CoNiCd₂ (space group P4/mmm)
functional: r2SCAN+rVV10
density of states within about 0.2 eV of the Fermi level: 0.431 states/eV per atom
mean Fermi velocity: 5.218 10⁵ m/s
spin polarisation near the Fermi level: -6.59 %
largest spin moment on one atom: 1.790 μB

NiAlSn (space group F-43m)
functional: HSE06
density of states within about 0.2 eV of the Fermi level: 0.269 states/eV per atom
mean Fermi velocity: 11.97 10⁵ m/s
shear modulus (Hill average): 54.39 GPa
Young's modulus (Hill average): 141.4 GPa
elastic constant C11: 191.5 GPa
elastic constant C12: 81.18 GPa

Zr3Sc2Zn (space group P4/mmm)
functional: r2SCAN+D3(BJ)-ATM
density of states within about 0.2 eV of the Fermi level: 1.151 states/eV per atom

La₃In₂ (space group Immm)
functional: rMS-RPBEl
density of states within about 0.2 eV of the Fermi level: 0.841 states/eV per atom

LaNiPtGa (space group R3m)
functional: HSE06
density of states within about 0.2 eV of the Fermi level: 0.485 states/eV per atom

Al₄NAsSb₂ (space group R3m)
functional: PBEsol
density of states within about 0.2 eV of the Fermi level: 0.126 states/eV per atom

BaCa2Zn2 (space group Cmmm)
functional: LDA
density of states within about 0.2 eV of the Fermi level: 0.979 states/eV per atom

V₅Mo₃ (space group P4/mmm), keeping the Ta₅Mo₃ lattice
functional: optB86b-vdW
density of states within about 0.2 eV of the Fermi level: 1.436 states/eV per atom

TiTaCoAl₅ (space group P4/mmm)
functional: WC
remark: not the ground state
density of states within about 0.2 eV of the Fermi level: 0.792 states/eV per atom
spin polarisation near the Fermi level: -10.34 %
largest spin moment on one atom: 1.316 μB

PtSnTe3S (space group P3m1), +0.5% uniaxial strain along [11-20]
functional: r2SCAN+rVV10
density of states within about 0.2 eV of the Fermi level: 0.349 states/eV per atom
energy relative to the unstrained cell: 0.102 meV/atom
uniaxial stress, positive in tension: 0.302 GPa

V₂CPb (space group P6₃/mmc), keeping the V₂CSn lattice
functional: LDA
density of states within about 0.2 eV of the Fermi level: 0.657 states/eV per atom

Heusler Co2FeSn (space group Fm-3m)
functional: WC
density of states within about 0.2 eV of the Fermi level: 1.319 states/eV per atom
mean Fermi velocity: 1.886 10⁵ m/s
spin polarisation near the Fermi level: -72.52 %
largest spin moment on one atom: 2.916 μB

Ti₃HfC₃N (space group Amm2)
functional: PBEsol
density of states within about 0.2 eV of the Fermi level: 0.231 states/eV per atom
shear modulus (Hill average): 202.9 GPa
Young's modulus (Hill average): 485.7 GPa
Poisson's ratio (Hill average): 0.197
longitudinal speed of sound in a polycrystal: 8.490 km/s
transverse speed of sound in a polycrystal: 5.216 km/s

LaBiRuAlO₆ (space group R3), under an applied pressure of 6 GPa
functional: r2SCAN+D3(BJ)
density of states within about 0.2 eV of the Fermi level: 0.394 states/eV per atom
spin polarisation near the Fermi level: -99.86 %
largest spin moment on one atom: 0.640 μB

Cu2IrHg (space group P4/mmm), on the lattice of Cu2IrZn
functional: HSE03
density of states within about 0.2 eV of the Fermi level: 0.383 states/eV per atom
mean Fermi velocity: 6.084 10⁵ m/s

CuIrGa₂ (space group Fm3̄m), keeping the LiIrGa₂ lattice
functional: LDA
density of states within about 0.2 eV of the Fermi level: 0.395 states/eV per atom
mean Fermi velocity: 7.900 10⁵ m/s

HfRhNiCu (space group Pmmm), -1.6% biaxial strain in the (001) plane
functional: HSE06
density of states within about 0.2 eV of the Fermi level: 0.151 states/eV per atom
mean Fermi velocity: 4.487 10⁵ m/s
energy relative to the unstrained cell: 6.114 meV/atom
mean in-plane stress, positive in tension: -4.593 GPa

HfPt₂Ga (space group P6₃/mmc), (112̄0) biaxial strain, ε_∥ = +1.5%, ε_⊥ = 0
functional: PBEsol
density of states within about 0.2 eV of the Fermi level: 0.431 states/eV per atom
energy relative to the unstrained cell: 10.22 meV/atom
mean in-plane stress, positive in tension: 6.220 GPa

LaCoAl₅ (space group P4/mmm), under an applied pressure of 4.5 GPa
functional: r2SCAN
density of states within about 0.2 eV of the Fermi level: 0.248 states/eV per atom

Pd2CuAl3 (space group P-3m1)
functional: rSCAN
density of states within about 0.2 eV of the Fermi level: 0.204 states/eV per atom

Mo₂CuRh (space group I4/mmm), keeping the Mo₂IrRh lattice
functional: HSE06
density of states within about 0.2 eV of the Fermi level: 0.857 states/eV per atom
mean Fermi velocity: 4.129 10⁵ m/s

Ta₂C (space group Pnnm)
functional: r2SCAN+D3(BJ)+SOC
density of states within about 0.2 eV of the Fermi level: 0.208 states/eV per atom

LuTiGa (space group P4/nmm)
functional: r2SCAN+SOC
density of states within about 0.2 eV of the Fermi level: 0.908 states/eV per atom

FeB (space group Cmcm), (001) biaxial strain, ε_∥ = +2.4%, ε_⊥ = 0
functional: mBEEF
density of states within about 0.2 eV of the Fermi level: 0.507 states/eV per atom
mean Fermi velocity: 3.543 10⁵ m/s
spin polarisation near the Fermi level: -51.89 %
largest spin moment on one atom: 2.058 μB
energy relative to the unstrained cell: 15.73 meV/atom
mean in-plane stress, positive in tension: 12.70 GPa
measured: unstrained FeB (Pnma): ordered moment 1.1 μB (for Fe, 4 K, magnetisation)